DFT results

Compound  Symmetry  Case  Method  Remark  Result  experiment
Au2CuPbTe4  I-42m  -  HSE06  -  average volume per atom 31.0 A^3/atom  -
K3BSb2  C2/c  -  PET-MAD-S 1.6 (machine-learned potential)  -  E_f -0.34 eV/atom  -
PbHfSiO5  C2/c  +0.75% (100) biaxial strain  PBEsol  -  average volume per atom 13.7 A^3/atom  -
C6H21AlN3P  Cc  -  HISS  -  calculated band-gap energy 6.37 eV  -
TlInCuCl2Br2  Cmmm  -  SG4  doubtful: it includes the strain energy of another functional's geometry  E_f -0.63 eV/atom  -
NpNi2Si2  I4/mmm  +0.75% (110) biaxial strain  SevenNet-0 (machine-learned potential)  -  strain energy per atom 0.883 meV/atom; average in-plane stress (tensile positive) 1.273 GPa  -
V5AgC2  Immm  -  PET-MAD-S 1.6 (machine-learned potential)  -  bulk modulus B_0 211 GPa  -
ZrTiVN3  P3m1  -  PET-OMat-S (machine-learned potential)  -  lowest Γ-point phonon frequency excluding acoustic modes (imaginary reported as negative) 139.2 cm^-1  -
C6H4ClN3  P-1  at 1 GPa  r2SCAN+D3(BJ)  -  cell parameter a 6.227 Å; length of lattice vector b 6.807 Å; c-axis lattice parameter 7.811 Å; ρ_calc 1.857 g/cm^3; average nearest-neighbor distance 1.218 Å; shortest bond length from N to its first coordination sphere 1.314 Å  C6H4ClN3 (P-1): a = 6.376, b = 7.08, c = 7.992 Å (single crystal, 100 K, single-crystal diffraction, on the paper's own axes)
Sc5Ag4Al  P4/mmm  -0.75% biaxial strain in the (100) plane  r2SCAN  -  average volume per atom 19.7 A^3/atom  -
LaAgIn5  P4/mmm  (001)-plane biaxial strain: -2.25%, cell clamped out of plane  MS-B86bl  doubtful  DOS near E_F (about ±0.2 eV) 0.404 states/eV per atom  -
TaTe2  Pa-3  -  rev-vdW-DF2  -  DOS near E_F (about ±0.4 eV) 1.253 states/eV per atom; energy relative to the P63/mmc phase 388.5 meV/atom  -
CuAsTe3  Cmc21  -  r2SCAN  -  E_f 0.01 eV/atom  -
Rb2Sb2TeSe3  P1  -  PBEsol  doubtful: two programs disagree under PBEsol  hole effective mass (harmonic mean over directions) 1.684 mₑ  -
Mn2RhSe4  C2/m  magnetic ordering: 120° spiral  HSE06  -  magnetic moment per atom 0.00 μ_B/atom  -
CaGaP2O8  C2/m  -  PBEsol  -  spectral reflectance at 589 nm 4.011 %; n at 589 nm 1.457; k (589 nm) 0.186; n at 193 nm 2.121; k (193 nm) 0.167  -
RbScGaF7  Amm2  under uniaxial strain of -2.4% in the [001] direction  MACE-MPA-0 (machine-learned potential)  -  strain energy per atom 2.164 meV/atom; uniaxial stress (tension positive) -2.083 GPa  -
MgCu2SnTe4  I-42m  -  HSE06  -  E_f -0.45 eV/atom  -
MnC2N2S2  C2/m  ↑↑↓ spin order  HSE06+D3(BJ)  -  largest atomic spin magnetic moment 4.484 μB; ΔE vs. the calculation with initially parallel spins -29.43 meV per Mn atom  MnC2N2S2 (C2/m): ordered moment 4.02 μB (for Mn, at 1.5 K, by neutron diffraction, on a powder)
Rh2Al2Sn  P-3m1  -  vdW-DF3-opt1  -  average volume per atom 16.7 A^3/atom  -
Mn13CoIr2  P4/mmm  -  r2SCAN  doubtful: it relaxed to a cell whose proportions differ from the given one's by over 8%  lowest Γ-point phonon frequency excluding acoustic modes (imaginary reported as negative) 37.50 cm^-1  -
In4Al2Sb3As3  P-4m2  -  PBEsol  -  average volume per atom 29.5 A^3/atom  -
Be2CdTe3  I4/mmm  -  r2SCAN  -  average volume per atom 23.0 A^3/atom  -
HgSnAs2  Cm  -  PET-MAD-S 1.6 (machine-learned potential)  -  bulk modulus B_0 55 GPa  -